Calculated properties

At the GW (G₀W₀@r2SCAN) level, K3GeSe3 (C2/m) (-3.6% biaxial strain in the (010) plane) shows a calculated bandgap of 3.75 eV.
According to LC-ωPBE, Al4SiC4 (P63mc) (+1.5% uniaxial strain along [11-20]) has a calculated bandgap of 6.59 eV. In the lab, unstrained Al4SiC4 (hexagonal wurtzite-type Al4SiC4, P63mc) shows a band gap of 2.5 eV (phase modulated spectroscopic ellipsometry).
According to r2SCAN+SOC, Zr2TiAu (P42/mmc) has a calculated bandgap of 0.00 eV.
At the BEEF-vdW level, Ba3SiO (Imma) (at 3 GPa) (remark: doubtful: the gap is so narrow that the bands may be crossed or inverted) shows a calculated bandgap of 0.05 eV. Measurements on Ba3SiO (orthorhombic inverse perovskite, Pnma) at ambient pressure find a band gap of 0.62 eV (ceramic, 300 K, diffuse reflectance).
According to HSE06@PBE, LaLuO3 (P3m1) has a calculated bandgap of 6.05 eV. As measured, LaLuO3 (perovskite, Pnma) has an optical gap of 5.6 eV.
According to hybrid DFT (HSE06), YTiNO2 (I212121) has a calculated bandgap of 2.49 eV.
According to DFT (r2SCAN), LaW2Si2C (P4/mmm) has a calculated bandgap of 0.00 eV.
According to GW (G₀W₀@r2SCAN), hexagonal ZnTe (P63mc) ([0001], [1-100] shear strain component = +3.38%) has a calculated bandgap of 2.48 eV. Measurements on ZnTe (P63mc) find a band gap of 2.3 eV (nanostructure, micro-photoluminescence of single nanowires at room temperature).